GeSiO4 (P21, No. 4), +3% biaxial (001) strain at constant perpendicular cell length
functional: rSCAN
theoretical bandgap: 4.95 eV

lanthanum lutetium oxide (P63/mmc, No. 194)
functional: PBE
directionally averaged hole effective mass (harmonic mean): 2.600 m_0
polycrystalline shear modulus in the Voigt-Reuss-Hill approximation: 59.17 GPa
modulus of elasticity (Hill average): 154.2 GPa
C11: 215.3 GPa
C12: 110.1 GPa

ScInN2 (R-3m, No. 166), biaxially strained by +2.4% in the (0001) plane
functional: PBEsol
E_strain: 17.47 meV atom⁻¹
avg. in-plane stress (+ = tension): 9.634 GPa

Ba2Pd7Hg3O14 (C2/m), +2.4% uniaxial strain along [001], other dimensions held
functional: r2SCAN+D3(BJ)
electronic DOS in a window of about ±0.4 eV centered on the Fermi energy: 0.162 states/eV per atom

BiTaS2Se2 (Cm, No. 8), +1.5% [010] uniaxial strain
functional: PBE+D3(BJ)
electronic DOS in a window of about ±0.2 eV centered on the Fermi energy: 0.246 states/eV per atom
E_strain: 1.419 meV atom⁻¹
applied uniaxial stress (σ > 0 for tension): 1.331 GPa

WNbSe2Te2 (P3m1, No. 156)
functional: rev-vdW-DF2
formation energy per atom: -0.41 eV/atom

CSi9 (I-4, No. 82)
functional: AM05
remark: doubtful: it includes the strain energy of another functional's geometry
formation energy per atom: 0.06 eV/atom

AuGaTe2 (R3m, No. 160)
functional: PBE
remark: without LO-TO splitting
ω_max(Γ): 195 cm^-1

double perovskite Cs2NaScCl6 (Fm-3m)
functional: PBEsol
remark: without LO-TO splitting
ω_max(Γ): 298 cm^-1
observed: highest zone-centre phonon = 294 cm⁻¹ (Raman spectroscopy)

2H-WSSe, [1-100]–[11-20] shear strain: +3%
functional: PET-MAD-S 1.6+D3(BJ) (machine-learned potential)
remark: without LO-TO splitting
ω_max(Γ): 414 cm^-1
observed: WSSe (P3m1): highest zone-centre phonon = 422 cm⁻¹ (film, 1 layer, 10 K, Raman)

6H-zinc sulfide, initial space group P63mc, form 2
functional: PBE
remark: without LO-TO splitting
ω_max(Γ): 327 cm^-1
observed: ZnS (F-43m): highest zone-centre phonon = 278 cm⁻¹ (at 16 K, by Raman scattering)

CrMoN2 (P-3m1), at 4 GPa
functional: PBE
remark: doubtful
ΔV/V0: -1.125 %

Al3P2As (P3m1, No. 156), biaxially strained by +2.25% in the (10-10) plane
functional: GFN1-xTB (tight binding)
mean atomic volume: 22.1 A^3/atom

Sc2MgHfO6 (R-3, No. 148), at a pressure of 3 GPa
functional: rSCAN
remark: doubtful
electron effective mass: 1.42 m_0

WMo2VS8 (Pmm2, No. 25), biaxially strained by -1.5% in the (100) plane
functional: PBE
electronic DOS in a window of about ±0.4 eV centered on the Fermi energy: 0.243 states/eV per atom

Fe7Ni (P4/mmm), +4.5% shear strain between [110] and [001]
functional: PBE
mean NN distance: 2.408 angstrom
shortest Fe nearest-neighbour distance: 2.403 angstrom
maximum first-shell bond length around iron: 2.524 angstrom